PET-MAD-S 1.6 (machine-learned potential) run on Mg6ZnO7 [R-3m, no. 166], -2.25% equibiaxial strain in (10-10) finished: elastic strain energy = 11.85 meV/atom, mean in-plane stress (negative in compression) = -9.418 GPa
r²SCAN+D3(BJ) run on ZrSnSe4 [P-3m1, no. 164], -2% equibiaxial strain in (0001) finished: lattice parameter a = 3.729 Å, c = 12.53 Å, ρ = 5.785 g/cm3, average nearest-neighbor distance = 2.682 Å, d_min(Se–first shell) = 2.678 Å, longest center-to-vertex distance in the Se coordination polyhedron = 2.685 Å
TPSS run on Sb6STe8, sheet finished: EA = 4.28 eV
r2SCAN meta-GGA run on Fe6PtPd5 [P4/mmm, no. 123], -2.4% strain applied along the [100] axis finished: electronic DOS in a window of about ±0.4 eV centered on the Fermi energy = 0.614 states/eV per atom, spin polarization near the Fermi level = -56.42 %, maximum spin magnetic moment on a single atom = 3.196 μB
rev-vdW-DF2 run on GeS [R3m] finished: lattice parameter a = 3.798 Å, c = 9.829 Å, ρ = 4.248 g/cm3, average nearest-neighbor distance = 2.559 Å [experiment: GeS (amorphous): density = 3.31 g/cm³ (red-brown form, specific gravity)]
DFT-LDA run on CrTe2, 2D sheet, uniaxial ε = -0.8% along the shortest lattice translation finished: magnetization M = 0.79 Bohr magnetons per atom
DFT-LDA run on HfSiO4 [Fmmm, no. 69], -1.2% equibiaxial strain in (100) finished: me* = 1.05 mₑ
DFT (PBE) run on wurtzite LiF finished: C33 = 72.03 GPa, C44 = 24.30 GPa, Poisson's ratio (Voigt–Reuss–Hill average) = 0.316, speed of sound (longitudinal, polycrystalline) = 6.255 km s⁻¹, transverse elastic wave velocity in the polycrystal = 3.247 km s⁻¹, ΘD (elastic) = 497.0 K [experiment: LiF (Fm-3m): Poisson's ratio = 0.225, longitudinal speed of sound = 7.323 km/s (isotropic speed), transverse speed of sound = 4.31 km/s, Debye temperature = 722 K (single crystal)]
PBE+D3(BJ) run on ordered Al0.5In0.5N [Amm2, no. 38] finished: ρ = 5.117 g/cm3, average nearest-neighbor distance = 1.904 Å, lattice parameter a = 5.559 Å, lattice constant b = 3.323 Å, c = 17.90 Å, average nearest-neighbor distance at the 3-coordinate In site = 2.063 Å
DFT (PBEsol) run on Mo4GaSe4S4 [Cm], -1.5% uniaxial strain along [001] finished: magnetization M = 0.06 Bohr magnetons per atom
HSE06@PBE run on SnSe2, 2D sheet, uniaxially strained in-plane by -1.2%, normal to a shortest lattice vector finished: ionization energy = 6.45 eV
DFT (PBEsol) run on ordered AlP0.75As0.25 [Cm, no. 8] finished: average nearest-neighbor distance at the 4-coordinate Al site = 2.391 Å